{"formula": "CaPbTe2", "sg": "Cmmm, no. 65", "xc": "HSE06 hybrid DFT", "calculated band gap [eV]": 1.42}
{"formula": "In3GaAl2Sb6", "sg": "Pmm2, no. 25", "xc": "N12", "mean atomic volume [Å3/atom]": 31.6}
{"formula": "PbSnO3", "sg": "R-3", "case": "on the lattice of CdSnO3", "xc": "r2SCAN meta-GGA", "calculated band gap [eV]": 2.37, "expt.": "unstrained PbSnO3 (Fd-3m): band gap = 2.8 eV (powder, UV-vis diffuse reflectance)"}
{"formula": "Ga2Al2N3P", "sg": "Cmm2, no. 35", "case": "under biaxial strain of +0.5% in the (001) plane", "xc": "DFT (PBEsol)", "minimum optical phonon frequency ω_min at the Γ point (imaginary modes negative) [1/cm]": 147.7}
{"formula": "Ba2MgSeO6", "sg": "Fm-3m", "xc": "DFT-LDA", "remark": "without LO-TO splitting", "highest phonon wavenumber at q = 0 (without LO–TO splitting) [1/cm]": 678}
{"formula": "Ba2AgAuO4", "sg": "C2/m", "xc": "DFT (PBEsol)", "ΔE_f [eV atom⁻¹]": -1.51}
{"formula": "Mg2Cd3S4Se", "sg": "R3m, no. 160", "case": "under biaxial strain of +0.75% in the (10-10) plane", "xc": "HSE06 hybrid DFT", "mean atomic volume [Å3/atom]": 25.2}
{"formula": "YGaH6", "sg": "R-3m, no. 166", "xc": "PET-MAD-S 1.6 (machine-learned potential)", "single-crystal elastic constant C44 [GPa]": 12.31, "Hill-averaged Poisson ratio": 0.301, "longitudinal sound velocity v_l (polycrystalline) [km/s]": 4.470, "transverse elastic wave velocity in the polycrystal [km/s]": 2.386, "Debye temperature from elastic constants [K]": 393.7}